SevenNet-0 (machine-learned potential) predicts that tetragonal Hg$_2$SnSiAs$_4$ (space group I$\bar{4}$2m) has an arithmetic mean of the Voigt and Reuss shear moduli of 12.30 GPa, a Hill Young's modulus E$_H$ of 34.02 GPa, a stiffness matrix element C11 of 59.30 GPa, a stiffness matrix element C12 of 42.19 GPa, a stiffness matrix element C13 of 42.54 GPa and a stiffness matrix element C33 of 62.71 GPa. HSE06 gives cubic LiScAuIn (space group F$\bar{4}$3m) a computed smallest direct gap of 1.268 eV. HSE06 predicts that hexagonal TaTi$_2$AlB$_8$ (space group P6/mmm) (remark: doubtful: it includes the strain energy of another functional's geometry) has an enthalpy of formation of -0.8 eV per atom. SCAN+rVV10 predicts that HgGa4As4Se (space group R3m) has a mean atomic volume of 24 Å³ per atom. vdW-DF2 gives tetragonal ScRh$_2$Si$_2$ (space group I4/mmm) a computed energy gap of 0.0 eV. HSEsol gives orthorhombic Ti$_2$GaGe$_3$ (space group Amm2) (+2.4% equibiaxial strain in (001), other strain components zero) an elastic strain energy of 19.02 meV/atom and an average in-plane stress (tensile positive) of 7.782 GPa. PET-MAD-S 1.6 (machine-learned potential) gives NaIrTe2 (space group R3m) (remark: without LO-TO splitting) a highest Γ-point phonon frequency of 170 cm⁻¹. r2SCAN+D3(BJ) gives monoclinic MgVPO$_2$F$_8$ (space group Cm) (remark: doubtful: two programs disagree under rVV10) a lattice constant a of 8.400 Å and a lattice constant c of 7.650 Å. r2SCAN+D3(BJ) gives antifluorite lithium telluride (biaxial ε$_∥$ = -1%, (001) plane) a mean atomic volume of 22 Å³ per atom. In the lab, unstrained Li2Te (Fm-3m) shows a volume of 22.93 Å³/atom (diffraction). MACE-MPA-0 (machine-learned potential) predicts that Cs3SeO4H (space group P-43m) has a mean atomic volume of 26 Å³ per atom. rSCAN predicts that tetragonal germanium disulfide (space group I$\bar{4}$2d) has a computed energy gap of 2.9 eV. Experiment gives GeS2 (phase not stated) a band gap of 3.4 eV. PBEsol gives MnO (space group P63mc) (on the lattice of CdO) a lowest optical phonon frequency at Γ (imaginary shown as negative) of 67.66 cm⁻¹. B3PW91 gives Rb3BAs2 (space group C2/c) (+1.8% shear strain between [001] and [010]) a computed energy gap of 2.5 eV. LDA+SOC gives tetragonal La$_2$PSe (space group P4/mmm) a mean atomic volume of 26 Å³ per atom. HSE06 predicts that cubic LiGaGe (space group F$\bar{4}$3m) (in the LiAlGe lattice) has a computed energy gap of 0.4 eV. PBEsol gives tetragonal MgZr$_2$Zn (space group P4/mmm) (remark: doubtful) an average Fermi velocity of 3.615 10⁵ m/s. HSE06 gives β-CsSiH$_3$ a computed energy gap of 2.8 eV. SCAN+rVV10 predicts that orthorhombic germanium dichloride (space group Pnma) has a computed energy gap of 1.6 eV. PBEsol gives cubic Li$_2$RhIn (space group F$\bar{4}$3m) (in the Li$_2$AgIn lattice) an electronic density of states near the Fermi level (within about 0.2 eV) of 0.398 states/eV per atom, an average Fermi velocity of 6.856 10⁵ m/s, a directionally averaged bare plasma frequency of 5.563 eV and a ⟨ρλ⟩ (orientational average) of 11.74 10⁻¹⁶ Ω m². MACE-MPA-0 (machine-learned potential) predicts that rhombohedral BaHfTe$_3$ (space group R$\bar{3}$c) has an arithmetic mean of the Voigt and Reuss shear moduli of 13.71 GPa, a Hill Young's modulus E$_H$ of 37.41 GPa, a stiffness matrix element C11 of 77.44 GPa, a stiffness matrix element C12 of 43.46 GPa, a stiffness matrix element C13 of 31.61 GPa and a stiffness matrix element C33 of 56.54 GPa. HSE06 gives Zn3Ag (space group P-6m2) a computed energy gap of 0.0 eV. When Ag0.25Zn0.75 (alloy, P63/mmc) is measured, the band gap is 0 eV (a metal, no gap). r²SCAN gives cubic Cr$_3$Ir (space group Pm$\bar{3}$n) (remark: doubtful) a lowest optical phonon frequency at Γ (imaginary shown as negative) of 93.92 cm⁻¹. MEAM (force field) gives tetragonal Mn$_2$Fe$_2$Ni (space group I4mm) (uniaxially strained by +1% along [001], zero transverse strain) a lowest optical phonon frequency at Γ (imaginary shown as negative) of 91.03 cm⁻¹. WC gives tetragonal YLuNb$_2$O$_8$ (space group I$\bar{4}$) (remark: doubtful) an electron effective mass m* of 2.19 m₀. r²SCAN gives orthorhombic Ta$_3$Co$_4$Rh (space group Cmmm) a crystallographic density D$_x$ of 13.71 g/cc, an avg. NN distance r$_{NN}$ of 2.535 Å, a lattice constant a of 6.587 Å, a unit-cell parameter b of 8.050 Å, a lattice constant c of 4.026 Å and a mean interatomic distance between rhodium and its 12 nearest neighbouring atoms of 2.674 Å. WC predicts that monoclinic Cs$_2$Na$_3$LiAsP (space group Pm) has an electron effective mass m* of 0.12 m₀. r²SCAN gives tetragonal YMoSi (space group P4/nmm) a crystallographic density D$_x$ of 6.058 g/cc, an avg. NN distance r$_{NN}$ of 2.722 Å, a lattice constant a of 3.899 Å, a lattice constant c of 7.680 Å and an avg. NN distance at the Si site (9 neighbors) of 2.820 Å. HSE06 predicts that monoclinic bismuth tetratitanate (space group C2/m) (uniaxial strain ε = +0.5% along [010]) has a mean atomic volume of 12 Å³ per atom. Experimentally, unstrained Bi2Ti4O11 (C2/m) has a volume of 12.24 Å³/atom (diffraction). PBEsol predicts that trigonal Sc$_2$AgGa$_3$ (space group P3m1) (in the Sc$_2$CuGa$_3$ lattice) has an electronic density of states near the Fermi level (within about 0.2 eV) of 0.301 states/eV per atom. PBEsol gives CuAu-ordered InCuTe2 (space group P-4m2) a mean atomic volume of 30 Å³ per atom. Experimentally, InCuTe2 (I-42d) has a volume of 29.33 Å³/atom (diffraction). LDA predicts that orthorhombic ScGaB$_2$N$_4$ (space group Cmmm) has an electronic density of states near the Fermi level (within about 0.2 eV) of 0.150 states/eV per atom. r²SCAN gives MgCdZnSe3 (space group Cm) a lowest optical phonon frequency at Γ (imaginary shown as negative) of 52.35 cm⁻¹, an average lattice thermal conductivity at room temperature of 6.727 W m-1 K-1 and an orientation-averaged phonon thermal conductivity at room temperature for isotopically pure material of 6.947 W m-1 K-1.